Calculated properties

According to DFT-r2SCAN, La8Zn7C8Bi in Cm has a heat of formation of -0.4 eV atom⁻¹.

At the DFT-r2SCAN level, CuZn3 in P6_3/mmc, No. 194 shows a magnetization M of 0.0 μB per atom.

At the r2SCAN+rVV10 level, a neutral selenium vacancy in In2SeTe in P-6m2, No. 187 (Se-rich chemical potentials) shows an energy of formation of 3.0 eV.

According to r2SCAN+rVV10, calcium indium oxide in Fd-3m, No. 227 has a crystal density of 5.59 g/cm^3, a decomposition energy ΔEd (compound minus competing phases) of 34 meV per atom and a cohesive energy of 5.00 eV atom⁻¹.

At the r2SCANh level, Ge5HfO24Zn12 in P1, No. 1 shows a magnetization M of 0.0 μB per atom.

According to r2SCAN+rVV10, O9Ra3Y4 in R-3, No. 148 has a bulk elastic modulus of 113 GPa.

At the DFT-r2SCAN level, FMg2N in I4_1/amd, No. 141 shows a self-trapped hole level depth of 1.25 eV, an EST(h⁺) of 0.32 eV and a hole hopping activation energy Ea of 0.04 eV.

According to DFT-r2SCAN, Cu6GeZn in P-6m2, No. 187 has a magnetization M of 0.0 μB per atom.

At the r2SCAN+rVV10 level, Ag2CuSr3 in Cmcm, No. 63 shows a Wulff-averaged surface energy of 0.63 J m⁻², an area fraction of the dominant facet family in the Wulff shape of 37 %, a particle flatness (Wulff model) of 1.251, a Wulff shape elongation of 1.01, an equilibrium morphology sphericity of 0.92 and a formation energy of a 5-nanometer particle of -0.015 eV atom⁻¹.

At the DFT-r2SCAN level, AlAsSZn in R3m, No. 160 shows a volume of 22 Å³ per atom.

At the a search for hops corrected in HSE06 (with a learned potential, which alone relaxed some or all structures) level, BaNiO5Tb2 in Immm, No. 71 (remark: here with no correction for the supercell's size) shows a lowest barrier to long-range interstitial Cu migration with the HSE06 hybrid functional of 1.372 eV.

According to DFT-r2SCAN, the (110) chalcopyrite copper indium ditelluride surface has a meta-GGA (r2SCAN) adsorption energy for *H of 0.55 eV, a meta-GGA (r2SCAN) adsorption energy for *S of 0.53 eV and a difference in adsorption energies (H minus S) at the r²SCAN level of 0.03 eV.

At the GW (G0W0 from r2SCAN) level, wurtzite-derived Mg2N3P shows a calculated band gap of 5.8 eV. Measurements on Mg2N3P (Cmc21) find a band gap of 5.0 eV (powder, diffuse reflectance).

According to DFT-r2SCAN, KPrPdO3 in C2/m has a heat of formation of -2.1 eV atom⁻¹.

At the r2SCAN+rVV10 level, the (01-12) F48MoSe7 surface in R-3, No. 148 shows a surface energy of 0.1 J m⁻².

According to DFT-r2SCAN, zinc-blende indium monophosphide has a bulk elastic modulus of 68 GPa. In the lab, it shows a bulk modulus of 71 GPa (from measured elastic constants).

At the r2SCAN+rVV10 level, BN3Zr4 in Pm-3m, No. 221 shows a magnetization M of 0.0 μB per atom.

At the G0W0 from r2SCAN (with r2SCAN's spin-orbit coupling added) level, Sr4Ti3O10 in I4/mmm shows a smallest direct bandgap in single-shot GW (G₀W₀) with spin–orbit effects of 4.09 eV and a calculated ΔEg (direct minus fundamental, SOC-corrected G0W0) of 0.41 eV.

According to DFT-r2SCAN, the (312) Au2SrZn9 surface in I4_1/amd, No. 141 has a surface energy of 1.1 J m⁻².

At the DFT-r2SCAN level, scandium digermanide in Cmcm, No. 63 shows a volume of 18 Å³ per atom.

At the r2SCAN+U level, CuLuO3 in Pnma, No. 62 shows a volume of 11 Å³ per atom.

According to DFT-r2SCAN, a neutral calcium vacancy in Ca9O2Sn3 in P-3m1, No. 164 (Ca-rich chemical potentials) has an energy of formation of 1.2 eV.

At the DFT-r2SCAN level, Ni4NpPt in F-43m, No. 216 (remark: the magnetic order is undecided) shows a highest magnetic moment on any atom of 3.09 Bohr magnetons, a Js of 0.19 T, a Fermi-level spin polarization magnitude of 85 % and an energy gain of the FM state over the most stable alternative spin configuration of 4 meV per magnetic atom.

According to DFT-r2SCAN, interstitial S in Ta2NbC2 in C2/c has a binding energy of an extra sulfur atom to the host lattice of -0.17 eV, a volume change on inserting one S atom of 13.2 Å3 and a S-induced change in net cell magnetic moment (one atom added) of 0.00 Bohr magnetons.

At the r2SCAN+rVV10 level, Sn2P2Se6 in Pc shows a bulk elastic modulus of 22 GPa.

At the DFT-r2SCAN level, PtZn2Ga in P63/mmc shows a heat of formation of -0.5 eV atom⁻¹.

At the r2SCAN+rVV10 level, the (01-12) surface of Dy3Se2 in R-3m shows a surface energy of 1.1 J m⁻².

According to r2SCAN+rVV10, the (0001) Bi2InTe4 surface in R-3m, No. 166 has a surface energy of 0.2 J m⁻².

At the a calculation of the electrons' pair interaction (RPA screening on LDA's bands) level, Ti3Ge in I-4 shows a Coulomb parameter μ of 0.38.

According to r2SCAN+rVV10, MgZn3Se4 in I-42m has a G of 25 GPa and an E of 67 GPa.

According to DFT-r2SCAN, Mo at infinite dilution in B4Nb3 in Immm, No. 71 has a Mo solution enthalpy of -0.43 eV, a ΔH_sol(Mo) at saturation of 0.05 eV and a relaxation volume of the Mo solute of -2.3 Å3.

According to DFT-r2SCAN, GeZr3 in P4_2/n, No. 86 has a volume of 21 Å³ per atom.